Calculated properties

orthorhombic Cu2AgRh (Pmm2, no. 25) / HSE03 / calculated band gap 0.00 eV
tetragonal silicon(IV) oxide (I4_1/amd, no. 141), uniaxially strained by +1% along [100] / BKS (force field) / volume 20.6 Å³ per atom; vs expt.: unstrained SiO2 (P3221): volume = 12.56 Å³/atom (diffraction)
orthorhombic PbHf3 (Cmcm, no. 63), lattice fixed to that of Hf3Sn / LAK / density of states within about 0.2 eV of the Fermi level 0.672 states/eV per atom
tetragonal PdRu3V8 (P4/mmm, no. 123) / GGA-PBEsol / formation energy -0.24 eV per atom
orthorhombic AlZn3Ba4 (Pmm2, no. 25) / PET-OMAD-S (machine-learned potential) / lowest optical phonon at the zone centre (negative if imaginary) 27.54 cm⁻¹
monoclinic Rh6Ru2Cr (C2/m, no. 12), +1.2% (001) biaxial strain / r²SCAN / density of states within about 0.2 eV of the Fermi level 1.087 states/eV per atom / energy relative to the unstrained cell 6.795 meV/atom / mean in-plane stress, positive in tension 6.528 GPa
pyrochlore-type indium pyrosilicate, pressure: 5 GPa / GGA-PBEsol / calculated smallest direct gap 2.573 eV
monoclinic La8As2Te4SeS (C2/m, no. 12) / PET-OMat-S (machine-learned potential) (remark: without LO-TO splitting) / highest zone-center phonon 225 cm⁻¹